Q: What does DFT-PBE give for InSb-I (remark: doubtful)?
A: The longitudinal wave velocity of the polycrystalline aggregate is 3.331 km s⁻¹, the polycrystalline transverse sound velocity is 1.757 km s⁻¹ and the θ_D from the mean sound velocity is 175.7 K.
In the lab, it shows a longitudinal speed of sound of 3.7 km/s, a transverse speed of sound of 1.91 km/s (293 K) and a Debye temperature of 203 K (referred to 0 K).

Q: What does DFT-PBE give for a neutral Te vacancy (next to 3 Bi) in a sheet of Bi2Sb2Se3Te3 (20-site supercell) (remark: doubtful)?
A: The ionisation energy is 4.80 eV.

Task: estimate the DFT-PBE result for In substituting for Pd in PdAu (space group R-3m) (1 in 16).
Answer: density of states within about 0.4 eV of the Fermi energy 0.571 states/eV per atom

Q: What does RPBE give for Co2NiSi3Ti3 (space group Amm2)?
A: The density of states within about 0.2 eV of the Fermi energy is 0.747 states/eV per atom.

Q: What does PBE+U give for LaMg2 (space group I41/amd)?
A: The density of states within about 0.4 eV of the Fermi energy is 1.029 states/eV per atom.

Q: What does DFT-PBE give for a substitutional Hg impurity at the Al site (next to 8 Al and 4 Ta) in ordered Ta0.5Nb0.5Al3 (space group P4/mmm) (1 in every 24 substituted)?
A: The substitutional energy is 1.55 eV.

Task: estimate the rev-vdW-DF2 result for an ultrathin sheet of Ge2Sb4Se3Te5 (space group Cm) (1L nanosheet) (remark: doubtful).
Answer: ionisation energy 5.93 eV

Q: What does PBE+D3(BJ) give for an ultrathin sheet of ordered Zr0.5Ti0.5Te2 (space group P2/m) (2 layers thick) (remark: doubtful: the k-mesh, or the interpolation on it, may be too coarse)?
A: The density of states within about 0.2 eV of the Fermi energy is 0.340 states/eV per atom.

Q: What does rigid-ion Morse (force field) give for Sc2TiSiO7 (space group Cm)?
A: The lowest ω_opt(Γ) (< 0 if imaginary) is 32.49 cm-1.

Task: estimate the DFT-PBEsol result for a neutral P vacancy (next to 3 Al and 1 Ga) in AlGa2P3 (space group P3m1) (24-site supercell) (remark: doubtful: the moment doesn't fit the electron count, so bands are partly filled on this k-mesh).
Answer: total magnetic moment per cell 0.776 Bohr magnetons and maximum local spin moment 0.043 Bohr magnetons

Q: What does DFT (LDA) give for a substitutional O impurity at the N site in BGaNP (space group P-6m2) (O doping level: 25%)?
A: The computed E_LUMO − E_HOMO is 0.000 eV.

Task: estimate the DFT (LDA) result for GeTe4Zr (space group Cmc21) (remark: doubtful: the gap is so narrow that the bands may be crossed or inverted).
Answer: computed band gap 0.10 eV
In experiments on it, the optical gap is 0.5 eV (roughly, an indirect gap, at room temperature, from a Tauc plot, on bulk flakes).

Task: estimate the DFT-PBE result for MgO4SnZn (space group Imma).
Answer: isotropic shear modulus μ (Hill approximation) 56.26 GPa, aggregate Young's modulus Y (VRH) 149.4 GPa, largest normal-mode wavenumber at the simulation cell's Brillouin-zone center 664.8 cm-1, excess enthalpy over a mechanical mixture of Fd-3m Zn2SnO4 and Fd-3m Mg2SnO4 -1.797 meV/atom, ν (Hill average) 0.328 and longitudinal wave velocity of the polycrystalline aggregate 6.338 km s⁻¹

Q: What does revPBE give for a PtSiTi(110) slab (space group F-43m) (slab thickness = 4.2 Å)?
A: The work function is 3.97 eV.

Q: What does rigid-ion Morse (force field) give for a wurtzite MgO(11-20) slab (slab thickness = 6.6 Å)?
A: The surface formation energy is 1.28 J/m².
In experiments on MgO (Fm-3m), the mean surface energy is 1.2 J/m² (approximate).

Q: What does DFT-PBEsol give for a substitutional Zr impurity at the Sc site in InN3ScY (space group P3m1) (1 in every 4 substituted)?
A: The substitutional energy is 0.20 eV.

Q: What does LAK give for the neutral O interstitial in fcc Mg (supercell size: 27 atoms, reference: pure elements) (remark: doubtful: it includes the strain energy of another functional's geometry)?
A: The formation enthalpy is -4.17 eV.

Task: estimate the DFT-PBE result for ordered Hf0.5Zr0.5O2 (space group P21/m).
Answer: cell volume per atom 11.4 Å3/atom

Q: What does DFT-PBE give for an ultrathin sheet of S3SeSnTi?
A: The formation energy is -0.74 eV per atom.

Q: What does SCAN give for an As2Ga3P(010) slab (space group Imm2) (slab thickness = 11.8 Å) (remark: doubtful: it includes the strain energy of another functional's geometry)?
A: The surface formation energy is 0.72 J/m².

Q: What does DFT-PBE give for BNb2P (space group P63/mmc)?
A: The elastic stiffness constant C33 is 392.8 GPa, the elastic stiffness constant C44 is 201.2 GPa, the ν (Hill average) is 0.226, the longitudinal wave velocity of the polycrystalline aggregate is 7.680 km s⁻¹, the polycrystalline transverse sound velocity is 4.571 km s⁻¹ and the θ_D from the mean sound velocity is 622.9 K.

Q: What does rev-vdW-DF2 give for an ordered Si0.5Ge0.5(11-20) slab (space group P3m1) (7.9-Å-thick slab passivated with hydrogen) (remark: doubtful: it includes the strain energy of another functional's geometry)?
A: The surface formation energy with respect to the bulk and H2 molecules is 0.365 J/m².

Q: What does DFT-PBE give for a substitutional Si impurity at the Ca site in CaF2 (space group Fm-3m) (1 in every 8 substituted)?
A: The computed largest gap near E_F is 4.684 eV and the computed E_LUMO − E_HOMO is 4.684 eV.
In the lab, undoped CaF2 (Fm-3m) shows a band gap of 12.0 eV (298 K).

Q: What does DFT (LDA) give for a substitutional As impurity at the Se site in ordered GaTe0.5Se0.5 (space group P63mc) (1 in every 8 substituted) (remark: doubtful)?
A: The total magnetic moment per cell is 0.000 Bohr magnetons and the maximum local spin moment is 0.000 Bohr magnetons.

Q: What does r2SCAN+rVV10 give for the (110) surface of HfTi2N3 (space group I4/mmm) (4.4 Å film) (remark: doubtful: it includes the strain energy of another functional's geometry)?
A: The surface formation energy is 1.87 J/m².

Q: What does DFT-PBE give for HgKO2Rb (space group Cmcm)?
A: The electron band mass is 0.80 m_e.

Q: What does DFT-PBE give for the (001) surface of TiO2 (space group Pnma) (4.5 Å film)?
A: The ionisation energy is 6.35 eV.
Experiment gives TiO2 (P42/mnm) an ionisation energy of 7.57 eV (single crystal, (001) face, UPS work function plus XPS valence-band edge).

Q: What does DFT (LDA) give for In4Se3S (space group P3m1)?
A: The computed largest gap near E_F is 0.270 eV and the computed E_LUMO − E_HOMO is 0.270 eV.

Task: estimate the r2SCAN+rVV10 result for a neutral S vacancy (site 1 of 3) in Cd6S7Zn (space group R3) (supercell size: 28 atoms, reference: pure elements) (remark: doubtful: it includes the strain energy of another functional's geometry).
Answer: formation enthalpy 2.80 eV

Q: What does HSE06@PBE give for the (11-20) surface of Li2HCl (space group R-3m) (5.0 Å film)?
A: The ionisation energy is 5.82 eV.

Task: estimate the DFT-PBEsol result for the (001) surface of Hf2TiN3 (space group Immm) (9.4 Å film).
Answer: avg. NN distance r_NN 2.131 Å, geometric slab thickness excluding atomic radii 7.638 Å and shortest interatomic distance 2.054 Å

Task: estimate the DFT-HSE06 result for AlIn2P3 (space group P3m1).
Answer: computed lowest direct bandgap 1.917 eV